Computed values

Q: What does PBEsol give for VSe (space group P63/mmc) (+1% uniaxial strain along [0001]) (remark: not the ground state)?
A: The wavenumber of the lowest-lying optical phonon at the Brillouin zone centre (negative if imaginary) is 144.4 1/cm.

Q: What does HSE06 give for NbV5 (space group C2/m)?
A: The atomic volume is 13.9 Å3/atom.

Q: What does r2SCAN give for SrBi2S6 (space group P-31m)?
A: The unit-cell parameter a is 6.678 angstrom, the length of lattice vector c is 6.565 angstrom, the density is 4.571 g/cm^3, the mean nearest-neighbor separation is 2.668 angstrom, the shortest S–X distance (X in the first shell) is 2.622 angstrom and the largest S–ligand distance in the first coordination shell is 2.622 angstrom.

Task: estimate the PET-MAD-S 1.6 (machine-learned potential) result for K2ZnZrS4 (space group P2/m).
Answer: atomic volume 22.7 Å3/atom

Q: What does r2SCAN give for IrCu2Al4 (space group Cmmm)?
A: The unit-cell parameter a is 6.079 angstrom, the b is 8.087 angstrom, the length of lattice vector c is 4.079 angstrom, the density is 7.076 g/cm^3 and the mean nearest-neighbor separation is 2.525 angstrom.

Task: estimate the PET-OMat-S (machine-learned potential) result for V2Pd (space group Fmmm).
Answer: atomic volume 14.0 Å3/atom

Task: estimate the BEEF-vdW result for Ba6NaCd2In3 (space group Immm) (remark: doubtful: it includes the strain energy of another functional's geometry).
Answer: E_f -0.34 eV/atom

Task: estimate the HSE06 result for RhNiIn2 (space group P4/mmm).
Answer: atomic volume 15.9 Å3/atom

Q: What does HSE06 give for Ga2S3 (space group Imm2) (+1% biaxial strain in the (001) plane)?
A: The calculated direct gap E_g,dir is 2.735 eV.
When unstrained Ga2S3 (monoclinic, Cc) is measured, the band gap is 3.05 eV (single crystal, 300 K, thermoreflectance).

Task: estimate the r2SCAN result for Rh2PdSi2 (space group P4/mbm).
Answer: calculated VBM–CBM gap 0.00 eV

Task: estimate the TM result for Rb2SCl4IBr (space group I4mm).
Answer: atomic volume 28.9 Å3/atom

Task: estimate the rVV10 result for Be4Se3S (space group I4mm).
Answer: bulk modulus B 31 GPa

Q: What does r2SCAN give for HfZr3O8 (space group I-42m)?
A: The largest normal-mode wavenumber at the simulation cell's Brillouin-zone center is 712.7 1/cm and the ΔH_mix relative to HfO2 (P42/nmc) and ZrO2 (P42/nmc) is 0.805 meV atom⁻¹.

Q: What does PET-OMat-S (machine-learned potential) give for Ga4AlAs2Bi3 (space group Imm2) (remark: metallic, and in good metals electrons carry most of the heat; the lattice part leaves out scattering by electrons, so may be too high)?
A: The wavenumber of the lowest-lying optical phonon at the Brillouin zone centre (negative if imaginary) is 30.56 1/cm, the mean κ_lat (T = 300 K) is 5.637 W m⁻¹ K⁻¹ and the isotropic average of the lattice thermal conductivity tensor at room temperature in the absence of isotopic disorder is 5.661 W m⁻¹ K⁻¹.

Q: What does rVV10 give for CoC2N2S2 (space group C2/m) (at 0.5 GPa) (remark: doubtful)?
A: The atomic volume is 15.0 Å3/atom.
Measurements on CoC2N2S2 (C2/m) at ambient pressure find a volume of 16.72 Å³/atom (300 K, diffraction).

Q: What does PBEsol give for CuAu-ordered CuInS2 (space group P-4m2)?
A: The atomic volume is 20.8 Å3/atom.
Experiment gives CuInS2 (I-42d) a volume of 21.20 Å³/atom (diffraction).

Task: estimate the r2SCAN result for CuAl3 (space group Pm-3n).
Answer: near-Fermi-level density of states (DOS, window half-width ≈ 0.2 eV) 0.382 states/eV per atom

Task: estimate the HSE06 result for Y3Mg2In (space group P4/mmm) (on the lattice of Y3Ag2In).
Answer: calculated VBM–CBM gap 0.00 eV

Task: estimate the vdW-DF2 result for Ag2O3 (space group Fdd2) (+1.5% uniaxial strain along [001]).
Answer: atomic volume 14.1 Å3/atom
In the lab, unstrained Ag2O3 (Fdd2) shows a volume of 12.36 Å³/atom (diffraction).

Task: estimate the PBEsol result for RbK2H2F (space group I4/mmm).
Answer: effective mass of electrons 0.85 m₀

Task: estimate the PBEsol result for BaSb (space group P-6m2) (remark: without LO-TO splitting).
Answer: highest-frequency Γ mode without LO–TO splitting 133 1/cm

Task: estimate the r2SCAN result for RbK4AuP2 (space group R-3m) (remark: without LO-TO splitting).
Answer: highest-frequency Γ mode without LO–TO splitting 307 1/cm

Q: What does WC give for CdLa2N2 (space group I4/mmm)?
A: The near-Fermi-level density of states (DOS, window half-width ≈ 0.2 eV) is 0.306 states/eV per atom.

Q: What does MACE-MPA-0 (machine-learned potential) give for PtPdSi (space group F-43m)?
A: The wavenumber of the lowest-lying optical phonon at the Brillouin zone centre (negative if imaginary) is 166.9 1/cm.